HSE06 hybrid DFT gives PdVO₃ [P1̄] (temperature: 300) a τ_4ph⁻¹/τ_tot⁻¹ for heat-carrying phonons at room temperature (HSE06, Boltzmann equation) of 6.5 % and a mean free path above which phonons carry half of the heat at room temperature (Boltzmann transport, HSE06) of 55.7 nm.
r²SCAN0 predicts that double perovskite Ba₂ErSbO₆ has a V/N of 14.5 A^3/atom. When it is measured, the volume is 14.80 Å³/atom (diffraction).
r2SCAN meta-GGA predicts that the (110) facet of cubic spinel AgIn₅S₈ [F4̄3m] has a specific surface energy of 0.52 J m⁻².
r2SCAN meta-GGA gives TiMo2Si6 [C222] a bulk elastic modulus of 195 GPa.
HSE06 hybrid DFT predicts that CsCuZrSe₃ [Cmcm] has a calculated minimum direct band gap of 1.03 eV.
r2SCAN meta-GGA predicts that Hf₉W₄Se [P6₃/mmc] has a bulk elastic modulus of 141 GPa.
r²SCAN+rVV10 predicts that the (101̄7) facet of BiSn₃Te₄ [R3̄m] has an ionisation energy of 4.61 eV.
r²SCAN+rVV10 predicts that La7GeP5 [Cmcm] (remark: the magnetic order is undecided) has a net spin moment of 0.06 μB per atom.